Computed values

rhombohedral AlCu2Ag (space group R-3m) by PBE → average DOS within approximately ±0.2 eV of the Fermi level 0.280 states/eV per atom
Ga2NCl, free-standing 2D crystal by PBEsol+D3(BJ) → average electron effective mass 0.29 m₀
SrPbF4 (space group P4/mmm), on the lattice of SrCaF4 by PET-MAD-S 1.6 (machine-learned potential) (remark: without LO-TO splitting) → top zone-centre optical mode 383 cm^-1
rhombohedral Sn3Ge2 (space group R-3m), in the Pb3Ge2 lattice by rVV10 → ⟨d_NN⟩ 3.153 angstrom, average nearest-neighbor distance at the 12-coordinate Sn site 3.482 angstrom
B27 iron monoboride, (100)-plane biaxial strain: +2.4% by PBE → longest Fe bond length in the first coordination shell 2.204 angstrom, ε_⊥ (normal to the (100) plane) -2.745 %
orthorhombic Cu3Mn (space group Cmmm), +1.5% axial strain in the [010] direction by LDA (remark: not the ground state) → net magnetic moment μ 0.86 μ_B/atom
tetragonal V4SrCs2O12 (space group P4/mmm) by r2SCAN → net magnetic moment μ 0.00 μ_B/atom
monoclinic Ag2Rb2SiGeO6 (space group C2) by HSE06 → calculated min. direct gap 2.940 eV
trigonal ScGa2InN4 (space group P3m1), +1% axial strain in the [0001] direction by PBEsol → a 3.334 angstrom, unit-cell edge length c 10.92 angstrom, mass density 5.609 g/cm3, ⟨d_NN⟩ 2.004 angstrom, distance from gallium to the closest atom in its first coordination shell 1.943 angstrom, longest Ga bond length in the first coordination shell 2.018 angstrom
monoclinic PtTaAs2Cl2 (space group Pm), in the TaPtAs2Br2 lattice by PBE+D3(BJ) → average DOS within approximately ±0.2 eV of the Fermi level 0.360 states/eV per atom
cubic Sn3SiC4 (space group P-43m), (001) in-plane biaxial strain of +1.5%, no out-of-plane cell relaxation by PET-OMAD-S (machine-learned potential) → E(ε) − E(0) 6.541 meV atom⁻¹, average in-plane stress (tensile positive) 4.706 GPa
tetragonal Ru4AsP (space group P4mm) by r2SCAN → calculated E_g 0.00 eV
MgHg3 (space group Pm-3m) by vdW-DF-C09 → average DOS within approximately ±0.2 eV of the Fermi level 0.294 states/eV per atom, Fermi velocity averaged over the Fermi surface 13.23 10⁵ m/s
rhombohedral InScO3 (space group R32) by RPBE → elastic modulus C33 205.2 GPa, elastic modulus C44 60.25 GPa, VRH Poisson's ratio 0.314, v_L (polycrystal) 6.601 km s⁻¹, transverse acoustic velocity v_T in polycrystalline form 3.438 km s⁻¹, θ_D from the mean sound velocity 486.5 K
orthorhombic Ti2NiCo3 (space group Amm2) by EAM (force field) → volume 13.1 Å3/atom
trigonal Hg3SSeTe (space group P3m1), in the Cd3SSeTe lattice by PET-MAD-S 1.6 (machine-learned potential) → frequency of the lowest Γ-point optical mode (negative values denote imaginary frequencies) 15.90 cm^-1
orthorhombic tridymite (SiO2) (space group C2221), -2% biaxial strain in the (001) plane by non-SCC DFTB (tight binding) → volume 13.4 Å3/atom [expt.: unstrained SiO2 (C2221): volume 15.08 Å³/atom (diffraction)]
thortveitite-type magnesium pyroarsenate by rVV10 → calculated min. direct gap 3.206 eV
hexagonal AuCaAs (space group P63/mmc), (10-10) in-plane biaxial strain of +2%, no out-of-plane cell relaxation by vdW-DF-cx → frequency of the lowest Γ-point optical mode (negative values denote imaginary frequencies) -32.25 cm^-1
orthorhombic NbTiO4 (space group Cmmm) by vdW-DF-C09 (remark: doubtful: it includes the strain energy of another functional's geometry) → ΔE_f -3.06 eV/atom
NaCoF3 (space group Cmcm) by PBE → average DOS within approximately ±0.2 eV of the Fermi level 1.057 states/eV per atom, spin polarization near the Fermi level -100 %, maximum site-projected spin moment 2.676 μB [expt.: NaCoF3 (Pnma): ordered moment 3.4 μB (for Co, 4.2 K)]
Ba2FeTaO6 (space group P4/mmm), +2.4% uniaxial strain along [100], other dimensions held by MACE-MPA-0 (machine-learned potential) (remark: not the ground state) → E(ε) − E(0) 6.230 meV atom⁻¹, tension-positive uniaxial stress 5.731 GPa
tetragonal ZrSnSr2O6 (space group P4/mmm) by r2SCAN (remark: doubtful) → hole effective mass (harmonic mean over directions) 1.386 m₀
Cd6SSe5 (space group P3m1), +2.25% shear strain between [0001] and [11-20] by GLLB-SC → calculated min. direct gap 1.408 eV